Computed values

- Mo (molybdenum), Pb_Mo, 1-in-32 replacement: PBE density of states within about 0.4 eV of the Fermi level 0.636 states/eV per atom
- trigonal Zn3Si2GeN6 [P31m, #157], Ga_Si, 1-in-6 replacement: r2SCAN lattice constant a 5.363 Å, lattice constant c 5.258 Å, mean distance from the doped site to its 4 nearest neighbours 1.977 Å, change in volume per atom 0.860 %
- pyrite-type SnO2 [Pa-3]: PET-OMAD-S (machine-learned potential) bulk modulus 203 GPa [measured: bulk modulus = 252 GPa (powder, multi-anvil X-ray diffraction)]
- SbAsP2 [P1], sheet, 2 layers: LDA (remark: doubtful) ionization potential 3.97 eV
- trigonal LiNiO6I [P312, #149], (11-20) surface, 5.0 Å thick film: PBE computed band gap 0.00 eV
- hexagonal HfMoN2 [P-6m2, #187], Zr_Hf, Zr doping level: 25%: LDA (remark: doubtful: differences from other cells or methods may come from unequal k-meshes, smearings or other settings) density of states within about 0.4 eV of the Fermi level 0.540 states/eV per atom
- tetragonal PtCuAl4 [I422, #97], Ga_Al, 1-in-16 replacement: PBE lattice constant a 6.138 Å, lattice constant c 5.001 Å, mean distance from the doped site to its 15 nearest neighbours 3.009 Å, change in volume per atom 0.241 %
- HfNiGe [I-4m2], neutral Ni-on-Hf antisite, under +2% of biaxial strain in the (001) plane (on the ordered crystal's own axes), 24-atom cell: PBEsol (remark: doubtful: the moment doesn't fit the electron count, so bands are partly filled on this k-mesh) computed gap between filled and empty levels 0.000 eV
- Mn2NH [R-3m], neutral H vacancy, 28-atom cell, from the pure elements: PBE formation energy 0.13 eV
- orthorhombic KAlSeTe [Fmmm, #69], Pb_Al, 1-in-8 replacement: PBE lattice constant a 6.929 Å, lattice constant b 11.98 Å, lattice constant c 12.14 Å, mean distance from the doped site to its 4 nearest neighbours 2.931 Å, change in volume per atom 2.629 %
- hexagonal NbMoN2 [P-6m2, #187], (11-20) surface, 4.3 Å thick film: PBEsol work function 3.88 eV
- 3R-molybdenum ditelluride [R3m, #160], 2D form, 3 monolayers: PBE0@PBE (remark: doubtful) electron affinity 3.34 eV [measured: MoTe2 (P63/mmc): electron affinity = 4.14 eV (film, 5.6 nm, UPS valence edge combined with the Tauc gap)]
- rhombohedral ordered Ge0.75Si0.25 [R3m, #160], neutral Ge_Si, calculated in a cell of 28 atoms: PBE computed widest gap near the Fermi level 0.406 eV, computed gap between filled and empty levels 0.406 eV
- Ni (nickel), (111) surface, 4.1 Å thick film: MACE-MPA-0 (machine-learned potential) surface energy 1.88 J/m² [measured: Ni (Fm-3m): mean surface energy = 2.385 J/m² (high temperature, printed temperature unit doubtful)]
- orthorhombic Mg2Hg2SeS3 [Fmm2, #42], Br_S (site 1 of 2), 1-in-12 replacement: r2SCAN substitution energy 0.46 eV
- zincblende cadmium selenide: PBE+D3(BJ) longitudinal speed of sound in a polycrystal 3.516 km/s, transverse speed of sound in a polycrystal 1.598 km/s, elastic Debye temperature 174.6 K [measured: CdSe (P63mc): longitudinal speed of sound = 3.86 km/s (300 K), transverse speed of sound = 1.54 km/s (single crystal, 300 K, piezoelectrically active shear mode), Debye temperature = 181 K]
- Ta2C (tantalum hemicarbide), (11-20) thin film, thickness t ≈ 8 Å: LDA density of states within about 0.2 eV of the Fermi level 0.830 states/eV per atom
- H2CuSO5 [P-1], sheet, 2 layers: r2SCAN+rVV10 computed band gap 1.39 eV
- orthorhombic YZrB4 [Immm, #71]: PBE density of states within about 0.4 eV of the Fermi level 0.216 states/eV per atom, Drude plasma energy (mean over directions) 4.959 eV, resistivity times mean free path, ρλ (mean over directions) 14.01 10⁻¹⁶ Ω m², energy of mixing from YB2 and ZrB2 in the P6/mmm structure 21.06 meV/atom
- NaCuAs [P63/mmc], (11-20) surface, 4.1 Å film: r2SCAN density of states within about 0.2 eV of the Fermi level 0.860 states/eV per atom
- HfSnGe2O8 [Cmm2], neutral H interstitial, 24-atom cell, from the pure elements: r2SCAN formation energy 1.67 eV
- trigonal WMoSTe3 [P-3m1, #164], Sb_Te (site 1 of 3), 1-in-18 replacement: MACE-MPA-0 (machine-learned potential) (remark: doubtful: it includes the strain energy of another functional's geometry) substitution energy 0.77 eV
- In3GaTe2SeS [Cm]: r2SCAN+D4 (remark: doubtful: it includes the strain energy of another functional's geometry) formation energy -0.54 eV per atom
- rhombohedral InGaSSe [R3m, #160], 2D form, 3 monolayers: PBE+D3(BJ) cleavage energy 0.30 J/m²
- alpha-quartz silica [P3_121, #152], (0001) surface, 10.9 Å thick film: LDA (remark: doubtful: it includes the strain energy of another functional's geometry) surface energy 2.63 J/m² [measured: SiO2 (quartz, P3121): mean surface energy = 0.78 J/m² (powder)]
- hexagonal ScTe (scandium monotelluride) [P6_3/mmc, #194], Cl_Te (site 1 of 2), Cl doping level: 25%: rSCAN density of states within about 0.4 eV of the Fermi level 0.793 states/eV per atom
- zincblende boron nitride: vdW-DF-cx (remark: doubtful: it includes the strain energy of another functional's geometry) formation energy -1.39 eV per atom [measured: formation enthalpy = -266.9 kJ/mol (powder, 298.15 K, fluorine bomb calorimetry)]
- orthorhombic ordered Hf0.5Ti0.5Ge [Pmma, #51]: PBE formation energy -0.47 eV per atom
- 2H-MoSe2 [P63/mmc], Al substituting for Mo, under +3% of biaxial strain in the (0001) plane, 1 in 8: PBE+D3(BJ) (remark: doubtful) net spin moment of the cell 0.436 μB, largest spin moment on one atom 0.086 μB
- CdI2-type tin diselenide, 2D form, 5 monolayers: PBE+D3(BJ) ionization potential 5.81 eV
- rhombohedral In2S3 (indium sulfide) [R-3c, #167], (0001) surface, 8.8 Å thick film: PBE electron affinity 4.95 eV
- WSe2 (tungsten diselenide), 2D form: PBEsol ionization potential 5.13 eV